| Crystal | Space group | Case | Method | Remark | Result | lab value |
|---|---|---|---|---|---|---|
| cubic Y2O3 | Ia-3 | on the r2SCAN structure | r²SCANh | - | calculated smallest direct gap 5.50 eV | band gap = 5.6 eV (cubic) |
| hexagonal Mn<sub>5</sub>Si<sub>3</sub> | P6<sub>3</sub>/mcm, No. 193 | - | B3LYP | - | magnetic moment per atom 1.93 Bohr magnetons per atom | - |
| alpha-AgGaO2 | R-3m | - | B3LYP | - | stiffness matrix element C33 409 GPa; stiffness matrix element C44 18.9 GPa; stiffness matrix element C66 71.8 GPa | - |
| TiB (titanium monoboride) | Pnma, No. 62 | - | r²SCAN-L | - | E<sub>form</sub> -0.85 eV per atom | formation enthalpy = -167.2 kJ/mol (SHS calorimetry) |
| zinc-blende BP | F-43m | on the r2SCAN structure | G₀W₀@HSE06 | - | calculated energy band gap 2.32 eV | band gap = 2.0 eV (zinc blende) |
| AlB2-type YB2 | P6/mmm | - | r²SCAN+rVV10 | - | lattice parameter a 3.294 Å; unit-cell edge length c 3.859 Å | a = 3.3 Å (AlB2 type) |
| manganese(II) metasilicate clinopyroxene | - | - | HSE06 | - | cell volume per atom 11.7 Å³/atom | volume = 11.39 Å³/atom (diffraction) |
| bromellite (beryllium monoxide) | - | - | PBE+D3 | without LO-TO splitting | highest Γ-point phonon frequency 877 cm-1 | highest zone-centre phonon = 1097 cm⁻¹ (bromellite, Raman) |